Simulation summary

We ran DFT (PBEsol) on Ta6IrRh [Pm-3] and found that its volume is 16.7 Å³ per atom.
We ran DFT (PBEsol) on WC-type ZrTe (uniaxially strained by -1.5% along [1-100]) and found that its volume is 23.3 Å³ per atom. Experiment gives unstrained ZrTe (P-6m2) a volume of 23.63 Å³/atom (diffraction).
We ran HSE12 on CSe2 [R-3c] and found that its calculated smallest direct gap is 3.670 eV.
We ran MN12-L on Hf3ZrC2 [Pm] (+2% uniaxial strain along [010]) and found that its density of states within about 0.2 eV of the Fermi level is 0.539 states/eV per atom.
We ran N12 on Cd$_{3}$SiO [Imma] and found that its density of states within about 0.2 eV of the Fermi level is 0.186 states/eV per atom.
When BeSe$_{2}$ [Pnnm] is calculated with HSE06 hybrid DFT, the energy of formation is -0.33 eV per atom.
When Y2Sb2Te3 [R-3m] is calculated with HISS, the calculated band gap is 0.00 eV.
When paratellurite (TeO$_{2}$) is calculated with DFT (PBEsol), the onset of strong absorption (10 per μm) is 3.052 eV, the reflectance at 589 nm is 22.34 %, the refractive index at 589 nm is 2.793, the extinction coefficient at 589 nm is 0.000, the refractive index at 193 nm is 2.042 and the extinction coefficient at 193 nm is 1.532. As measured, TeO2 (P41212) has a refractive index of 2.26 (at 633 nm).
We ran B3LYP on Sn$_{2}$NiF$_{6}$ [P-3] (alternating spin-up and spin-down (10-11) planes) and found that its net moment is 0.00 μB per atom.
When Pb5Ge4Si7 [Pm] is calculated with PET-MAD-S 1.6 (machine-learned potential), the energy of formation is 0.28 eV per atom.
When GaAl4As2Sb3 [I-4m2] (-1% biaxial strain in the (001) plane) is calculated with r2SCAN+D4, the hole mass (harmonic mean over directions) is 0.204 m_e, the energy relative to the unstrained cell is 1.663 meV/atom and the mean in-plane stress, positive in tension is -1.016 GPa.
We ran PBEsol+SOC on UFeS3 [Cmcm] (+1.6% uniaxial strain along [001]) and found that its net moment is 0.35 μB per atom.
We ran mBEEF on Cd2SnSSe2 [P-3m1] and found that its energy of formation is -0.45 eV per atom.
We ran r2SCAN+D3(BJ) on 1T-NbSe$_{2}$ (+2.4% [1-100] uniaxial strain, lateral dimensions fixed) and found that its density of states within about 0.2 eV of the Fermi level is 0.636 states/eV per atom, its mean Fermi velocity is 4.322 10⁵ m/s, its energy relative to the unstrained cell is 5.200 meV/atom and its uniaxial stress, positive in tension is 3.058 GPa.
We ran vdW-DF3-opt1 on Y2TeS [R-3m] and found that its volume is 24.3 Å³ per atom.
When Ru$_{2}$Co$_{3}$Si$_{10}$ [R-3m] (pressure: 2.5 GPa) is calculated with r2SCAN meta-GGA, the volume is 13.2 Å³ per atom.
We ran PET-OMat-S (machine-learned potential) on α-Mg$_{2}$C$_{3}$ (under biaxial strain of -1% in the (001) plane) and found that its energy relative to the unstrained cell is 1.510 meV/atom and its mean in-plane stress, positive in tension is -1.883 GPa.
When Al$_{5}$PBi$_{2}$Sb$_{2}$ [I-4m2] is calculated with DFT (PBEsol), the volume is 28.3 Å³ per atom.
When SiO$_{2}$ [P2$_{1}$2$_{1}$2$_{1}$] (under biaxial strain of +2% in the (010) plane) is calculated with r2SCAN meta-GGA, the mean electron mass is 0.55 electron masses. In the lab, SiO2 (amorphous) shows an electron mass of 0.5 m_e (film, tunnelling effective mass, thermally grown thin oxide, Fowler-Nordheim tunnelling).
When CsTlSnF$_{6}$ [P312] is calculated with r2SCAN meta-GGA, the calculated band gap is 5.28 eV.
We ran HSEsol on alpha-Mg$_{2}$P$_{2}$O$_{7}$ [P2$_{1}$/c] and found that its calculated band gap is 7.16 eV.
We ran r2SCAN meta-GGA on Nb$_{3}$VO$_{10}$ [P1] (under biaxial strain of -0.8% in the (001) plane) and found that its longest distance from Nb to its first shell of neighbours is 2.276 Å and its strain normal to the (001) plane is 0.481 %.
When Cd$_{3}$Zn$_{4}$Te$_{7}$ [Cm] is calculated with Stillinger-Weber (force field), the lowest optical phonon at the zone centre (negative if imaginary) is 42.70 cm⁻¹.
When Co$_{2}$NiAl [Fm-3m] is calculated with BEEF-vdW, the density of states within about 0.2 eV of the Fermi level is 0.808 states/eV per atom, the mean Fermi velocity is 2.598 10⁵ m/s, the spin polarisation near the Fermi level is -40.81 % and the largest spin moment on one atom is 1.126 μB.